Calculated properties

* TaNb2Si3C6 in P3m1, using the TaTi2Si3C6 cell parameters: MN12-SX density of states within about 0.4 eV of the Fermi energy 0.217 states/eV per atom
* KHO in Cmc21: evGW0@r²SCAN calculated band gap 7.15 eV
* Ta3VC2Si2 in Pm: DFT-PBEsol bulk modulus B0 209 GPa
* CaHgI2 in R-3m: DFT-r2SCAN ΔEf -1.45 eV per atom
* α-lithium nitridoborate, under 10 GPa: DFT-HSE06 V/N 8.2 Å³ per atom; vs expt.: Li3BN2 (P42/mnm) at ambient pressure: volume = 9.45 Å³/atom (diffraction)
* NaSe (sodium diselenide) in P-1: evGW@r²SCAN calculated band gap 3.58 eV
* Tl3VSe4 in I-43m: r²SCAN+SOC ΔEf -0.61 eV per atom
* BaAu2P2 in P21/m: DFT-PBEsol lowest optical phonon frequency at Γ (imaginary shown as negative) -26.88 cm^-1
* ZrS (zirconium monosulfide) in Cmcm: DFT (LDA) calculated band gap 0.00 eV; vs expt.: ZrS (NaCl type, Fm-3m): band gap = 0 eV (a metal, no gap)
* FePt2Hg in P4/mmm, using the FePt2Zn cell parameters: LDA (VWN) density of states within about 0.2 eV of the Fermi energy 0.562 states/eV per atom, mean Fermi speed 5.008 10⁵ m/s, spin polarization near the Fermi level -45.36 %, largest atomic spin magnetic moment 2.773 Bohr magnetons
* Mg4RhAg in P4/mmm, at 1.5 GPa: DFT-HSE06 V/N 17.7 Å³ per atom
* ordered Sn0.6Si0.2Ge0.2 in R3m: PET-OMAD-S (machine-learned potential) transverse sound velocity vt of the polycrystalline aggregate 2.076 km/s, Debye temperature from elastic constants 224.6 K
* ordered Ba0.5Ca0.5Te in P4/mmm: HISS calculated minimum vertical band gap 2.579 eV
* CrIn4 in Im-3m: GAM (remark: without LO-TO splitting) top zone-centre optical mode 250 cm^-1
* HfMoNiSi2 in I-4m2, using the HfCoNiSi2 cell parameters: DFT-PBEsol lowest optical phonon frequency at Γ (imaginary shown as negative) 133.7 cm^-1
* Zn2Ge in Fm-3m, on the lattice of Zn2Si: DFT-HSE06 (remark: without LO-TO splitting) top zone-centre optical mode 180 cm^-1
* Ti2PtPdGa2 in P-6m2: PET-OMAD-S (machine-learned potential) bulk modulus B0 157 GPa
* YAuO2 in R-3m: DFT-PBEsol bulk modulus B0 126 GPa
* LiSO3F (lithium fluorosulfonate) in C2/m, -0.75% (001) biaxial strain: HSE06+D3(BJ) calculated band gap 8.22 eV
* ordered Ga0.8Al0.2Sb in R3m: PET-MAD-S 1.6+D3(BJ) (machine-learned potential) bulk modulus B0 52 GPa
* ZrZnIn2 in P4/mmm, under 1.5 GPa: MS2 density of states within about 0.2 eV of the Fermi energy 0.252 states/eV per atom, mean Fermi speed 8.633 10⁵ m/s
* HfZrRuZn in I4/mmm: DFT-HSE06 calculated band gap 0.00 eV
* MgRh2NiC in P4/mmm, -2.4% (110) biaxial strain: DFT-r2SCAN calculated band gap 0.00 eV
* Ba2AgAuSb2 in Pc: r²SCAN+SOC (remark: doubtful: it includes the strain energy of another functional's geometry) ΔEf -0.96 eV per atom